First-principles data

Within PET-MAD-S 1.6 (machine-learned potential), CdSnF6 [R-3] (+3% biaxial strain in the (0001) plane) (remark: doubtful: it relaxed to a cell whose proportions differ from the given one's by over 8%) is found to have a volume of 15.5 Å³/atom. In experiments on unstrained CdSnF6 (R-3), the volume is 15.06 Å³/atom (diffraction).
Within RPBE, KNbH3 (potassium niobium hydride) [Pm-3m] (remark: doubtful: it includes the strain energy of another functional's geometry) is found to have a formation energy of 0.33 eV/atom.
body-centered cubic metallic silver was studied in PBE, where its mean Fermi velocity equals 13.97 10⁵ m/s.
Within PBE, Li9Si4 (lithium silicide) [P63/mmc] is found to have a formation energy of -0.25 eV/atom.